First-principles data

Ag5Al3 (space group R3m, #160), (11-20) slab, film 7.3 angstroms in thickness by r2SCAN+D3(BJ)-ATM (remark: doubtful: it includes the strain energy of another functional's geometry) -> surface energy 1.23 J/m2
IrRh3 (space group Pm-3m), (111) surface, 8.8 Å film by r2SCAN+SOC (remark: doubtful) -> density of states within about 0.2 eV of the Fermi level 1.366 states/eV per atom
Ti5Ru4Pd (space group P4/mmm), neutral Pd vacancy, 40-atom cell by BEEF-vdW -> density of states within about 0.4 eV of the Fermi level 0.601 states/eV per atom
BaCaSb (space group P4/nmm, #129), (100) slab, film 9.9 angstroms in thickness by vdW-DF3-opt1 -> work function 2.89 eV
Ca2Pd4InSn (space group P-3m1) by PBEsol -> bulk modulus 79 GPa
SrTiO3 (space group P21/m), (010) surface, 5.8 Å film by HSE12s -> ionization energy 6.32 eV; vs measured: SrTiO3 (cubic perovskite, Pm-3m): ionisation energy = 7.5 eV ((001) face, photoelectron spectroscopy)
Ag7Pt3 (space group Pmm2, #25) by PET-OMAD-S (machine-learned potential) -> shear modulus (Hill average) 47.99 GPa, Young's modulus (Hill average) 130.2 GPa, Poisson's ratio (Hill average) 0.356, longitudinal speed of sound in a polycrystal 3.933 km/s, transverse speed of sound in a polycrystal 1.859 km/s, elastic Debye temperature 247.0 K
PS4Sb (space group C2221, #20), (110) slab, film 5.4 angstroms in thickness by HSE06 -> ionization energy 6.60 eV